DFT results

With DFT-PBEsol, we obtain for indium monoantimonide-I a volume of 34.7 Å³ per atom. Experimentally, InSb (F-43m) has a volume of 33.98 Å³/atom (diffraction).
With PET-OMat-S (machine-learned potential), we obtain for Li2ClBr in Amm2 a volume of 20.7 Å³ per atom.
Calculations on a two-dimensional (2D) nanosheet of ordered GaTe0.5Se0.5 (biaxially strained in plane by +1%) with DFT-HSE06 (remark: doubtful: the step to a band edge, which was taken from another method's bands, may not hold here) yield an ionization potential of 6.19 eV.
With MACE-MPA-0 (machine-learned potential), we obtain for ordered In0.5Ga0.5As in P3m1 (remark: without LO-TO splitting) a top optical phonon of 237 cm⁻¹.
With SevenNet-0+D3(BJ) (machine-learned potential), we obtain for Mo2Se3Te in P3m1 (+0.5% uniaxial strain along [11-20]) an energy relative to the unstrained cell of 0.143 meV/atom and a uniaxial stress, positive in tension of 0.430 GPa.
Calculations on VNbC in P2/m with PET-OMat-S (machine-learned potential) yield a lowest optical phonon at the zone centre (negative if imaginary) of 177.0 cm⁻¹.
Calculations on TiSi2O6 in C2 (+1.5% equibiaxial strain in (001)) with r²SCAN+D3(BJ) yield a volume of 14.2 Å³ per atom.
With DFT-PBEsol, we obtain for cubic strontium titanium oxide (+0.75% equibiaxial strain in (111)) a lowest optical phonon at the zone centre (negative if imaginary) of -97.67 cm⁻¹ and a mean electronic relative permittivity of 6.379. Experiment gives unstrained SrTiO3 (Pm-3m) an electronic permittivity of 6.2 (square of refractive index).
Calculations on fcc iridium in Fm-3m with DFT-PBEsol yield an elastic constant C44 of 282.4 GPa, a Poisson's ratio (Hill average) of 0.243, a longitudinal speed of sound in a polycrystal of 5.614 km/s, a transverse speed of sound in a polycrystal of 3.271 km/s and an elastic Debye temperature of 447.4 K. Experiment gives it a C44 of 256 GPa (single crystal, 300 K), a Poisson's ratio of 0.26, a longitudinal speed of sound of 5.444 km/s (298 K, quasi-isotropic), a transverse speed of sound of 3050 m/s (fcc) and a Debye temperature of 420 K (calorimetric, fit of specific heat).
With LDA (VWN), we obtain for L12 Pd3Fe in Pm-3m (+2.4% equibiaxial strain in (001)) a net moment of 1.05 μB per atom. In the lab, unstrained Pd3Fe (Cu3Au type, Pm-3m) shows a saturation moment per atom of 1.06 μB (300 K).
Calculations on CuPt-ordered GaP0.5As0.5 in R3m (+1.5% strain applied along the [0001] axis) with DFT-PBE yield a volume of 22.5 Å³ per atom.
Calculations on a two-dimensional (2D) nanosheet of Sb2Se2Te (biaxially strained in plane by -1.5%) with SevenNet-0 (machine-learned potential) yield an energy relative to the unstrained cell of 2.346 meV/atom and a mean in-plane stress, positive in tension of -0.834 N/m.
With PW91, we obtain for MoGa2 in P63/mmc a volume of 17.1 Å³ per atom.
With DFT-PBE, we obtain for K3SbS4 (potassium tetrathioantimonate) in I-43m a volume of 30.1 Å³ per atom. Experiment gives K3SbS4 (Cmc21) a volume of 29.12 Å³/atom (diffraction).
With GW (G0W0 from PBE), we obtain for A-lanthanum(III) oxide (+1% equibiaxial strain in (0001)) a computed band gap of 5.34 eV. In experiments on unstrained La2O3 (hexagonal, P-3m1), the band gap is 5.8 eV.
Calculations on Mg24LuEu4 in I-43m with PBE+U yield a largest spin moment on one atom of 6.790 μB.
Calculations on ordered Hf0.25Zr0.75Se2 in Amm2 with DFT-PBE yield a computed smallest direct gap of 0.440 eV.
Calculations on GeSi2 in I-4m2 with DFT-PBE yield a lowest optical phonon at the zone centre (negative if imaginary) of 98.28 cm⁻¹.
Calculations on InSbSe3 in R3m (keeping the BiSbSe3 lattice) with DFT-r2SCAN yield a computed band gap of 0.61 eV. When unstrained InSbSe3 (α, orthorhombic) is measured, the band gap is 1.1 eV.
With DFT-PBEsol, we obtain for W5Ge3 in P63/mcm a volume of 15.1 Å³ per atom.
With rev-vdW-DF2, we obtain for α-germanium(II) selenide (-3% strain applied along the [001] axis) a volume of 23.3 Å³ per atom. In experiments on unstrained GeSe (Pnma), the volume is 22.91 Å³/atom (diffraction).
Calculations on SrCu2S2 in I4/mmm (on the lattice of BaCu2S2) with DFT-r2SCAN yield a mean distance to the nearest neighbour of 2.586 Å and a mean distance from the Sr site to its 8 nearest neighbours of 3.240 Å.
With GLLB-SC, we obtain for high quartz (silicon(IV) oxide) a computed band gap of 9.70 eV. Experimentally, SiO2 (phase not stated) has a band gap of 9.0 eV (indirect).
Calculations on α-aluminium oxide in R-3c with DFT (LDA) (remark: doubtful) yield a hole mass (harmonic mean over directions) of 1.209 m_e.
Calculations on thortveitite-type cadmium diarsenate in C2/m with DFT-r2SCAN yield a hole mass (harmonic mean over directions) of 1.586 m_e.
Calculations on Cu2MnSnSe4 (copper manganese tin selenide) in Amm2 with DFT-HSE06 yield a computed band gap of 0.00 eV. In the lab, Cu2MnSnSe4 (kesterite, I-4) shows a band gap of 0.88 eV (direct).
Calculations on Rb2SnPbI6 in P4/mmm with DFT-PBE yield a mean electron mass of 0.11 electron masses.
Calculations on Sc4CoP in P4/mcc with DFT-PBE yield a volume of 19.0 Å³ per atom.
Calculations on Ni3Cu3Sn2 in Pmm2 with DFT-r2SCAN yield a density of states within about 0.2 eV of the Fermi level of 0.479 states/eV per atom.
With DFT-r2SCAN, we obtain for Ru2CoNiAl4 in Cmmm (-1% biaxial strain in the (001) plane) a volume of 12.3 Å³ per atom.
With PET-OMat-S (machine-learned potential), we obtain for ordered Sc0.5Al0.5N in P-6m2 an energy of formation of -1.45 eV per atom.
With DFT-PBE, we obtain for ordered Sn0.5Si0.5C in P-4m2 (+1.6% strain applied along the [100] axis) a volume of 13.3 Å³ per atom.